Simulation summary

In experiments on unstrained C10H6Cl2N2O4 (P-1), the volume is 11.90 Å³/atom (150 K, diffraction). rVV10 predicts that C$_{10}$H$_{6}$Cl$_{2}$N$_{2}$O$_{4}$ (#2) ((001) biaxial strain, ε = -1%) has a mean atomic volume of 11 Å³/atom.